First-principles data

crystal	space group	system	theory	average volume per atom [Å^3/atom]	experimental value
trigonal La-Cu-Ga compound La2Cu6Ga	P-3m1	-	PET-MAD-S 1.6 (machine-learned potential)	17	-
orthorhombic Rh-Pt-Ni-Al compound RhPt2NiAl4	Cmmm	-	DFT (PBEsol)	13	-
monoclinic Ag-Cu compound Ag3Cu5	P2/m	-1.5% equibiaxial strain in (001)	DFT (PBEsol)	13	-
Al2Te3	I41md	+3.6% uniaxial strain along [110]	SG4	34	-
trigonal tantalum tungsten titanium carbide Ta3WTi2C6	P-3m1	-	hybrid DFT (HSE06)	11	-
rhombohedral V-Ru-Zn compound V3Ru4Zn	R-3m	-	hybrid DFT (HSE06)	13	-
monoclinic indium gallium aluminum arsenide In4Ga2AlAs7	C2	-	DFT (PBEsol)	26	-
La3YAl2O9	P3m1	-	MACE-MPA-0 (machine-learned potential)	14	-
monoclinic tin sulfide Sn6S5	C2/m	-	PET-OMat-S (machine-learned potential)	25	-
monoclinic titanium ruthenium nickel silicide TiRuNiSi3	Pm	-	MACE-MPA-0 (machine-learned potential)	13	-
trigonal Cd5MgS5Se	P3m1	-	DFT (r2SCAN)	26	-
orthorhombic zirconium antimonide Zr5Sb	Cmmm	-	DFT (r2SCAN)	23	-
monoclinic Ta-W-Ti-Cr compound TaW2Ti4Cr2	C2/m	-	DFT (PBEsol)	15	-
Cd3ZnS3Te	P3m1	-	Stillinger-Weber (force field)	25	-
monoclinic BiAc2Li4Na2Sb3	Cm	-	DFT (r2SCAN)	26	-
Ir2Rh4Al3Ge3	Pmmm	-	DFT (r2SCAN)	14	-
rhombohedral Ga4AsBi3	R3m	-	DFT (PBEsol)	29	-
thortveitite-type Mg2As2O7	-	-	PET-OMat-S (machine-learned potential)	12	volume = 11.77 Å³/atom (diffraction)
cubic Xe	Im-3m	-	HSE06+D3	73	-
HgZnSeTe	C2	P1 order with 50% unlike pairs	MACE-MPA-0+D3(BJ) (machine-learned potential)	29	-
orthorhombic niobium molybdenum silicide NbMoSi	Pnma	-	PET-OMAD-S (machine-learned potential)	15	-
Cr3Si-type Mo3Si	-	-1.5% [001] uniaxial strain	DFT (PBEsol)	14	unstrained Mo3Si (Pm-3n): volume = 14.61 Å³/atom (diffraction)
monoclinic ordered MgS0.5Te0.5	Cm	-	DFT (r2SCAN)	28	-
monoclinic GaInB2As4	Cm	at 10 gigapascals	DFT (PBEsol)	17	-
LuTaO4	Cmc21	-	DFT (PBEsol)	13	LuTaO4 (P2/c): volume = 11.92 Å³/atom (diffraction)
rhombohedral lutetium bismuth oxide LuBiO2	R-3m	+0.75% [0001] uniaxial strain	DFT (PBEsol)	17	-
tetragonal calcium aluminum antimonide CaAl2Sb	P4/mmm	-	DFT-LDA	21	-
tetragonal calcium tin nitride CaSnN2	P4/nmm	-	hybrid DFT (HSE06)	16	-
orthorhombic AlIn4PAs4	Imm2	-	DFT (PBEsol)	26	-
C7H4BrNO	P21	at 4 GPa	r2SCAN+D3(BJ)	10	C7H4BrNO (P21) at ambient pressure: volume = 11.71 Å³/atom (100 K, diffraction)
rhombohedral bismuth telluride Bi8Te3	R-3m	at 2 gigapascals	PET-OMAD-S (machine-learned potential)	32	-
tetragonal TlAgNaPO4	I-4	-	WC	15	-